DFT results

Calculations on tetragonal BiSrO2Cl [I4mm, #107] with r2SCAN+rVV10 yield a volume per atom of 19.5 Å^3/atom. With r²SCAN, we obtain for cubic SrN2O6 [Pa-3, #205] a volume per atom of 13.0 Å^3/atom. In the lab, it shows a volume of 13.23 Å³/atom (diffraction). Calculations on tetragonal Rh2Os3NiTa2 [P-4m2, #115] with r²SCAN yield a volume per atom of 14.3 Å^3/atom. Calculations on orthorhombic NbTiGdO6 [Pna21, #33] with r²SCAN yield a volume per atom of 11.9 Å^3/atom. Calculations on trigonal VAlO4 [P3121, #152] with r²SCAN yield a volume per atom of 15.5 Å^3/atom. With r²SCAN, we obtain for tetragonal Pt2Ca9O9 [I4/mmm, #139] a volume per atom of 14.2 Å^3/atom. With r²SCAN, we obtain for ReAlSi [I41/amd] a volume per atom of 13.4 Å^3/atom. With r²SCAN, we obtain for cubic Co2Hg2O7 [Fd-3m, #227] a volume per atom of 10.7 Å^3/atom. With r2SCAN+rVV10, we obtain for orthorhombic Be3SiPS2Cl3 [C222, #21] a volume per atom of 18.2 Å^3/atom. Calculations on KBa3MgTa3N8 [P21/c] with r²SCAN yield a volume per atom of 18.3 Å^3/atom. Calculations on Th2CAs [I-42d] with r2SCAN+rVV10 yield a volume per atom of 21.5 Å^3/atom. Calculations on trigonal CuY2TlO4 [P-3m1, #164] with HSEsol yield a volume per atom of 15.6 Å^3/atom.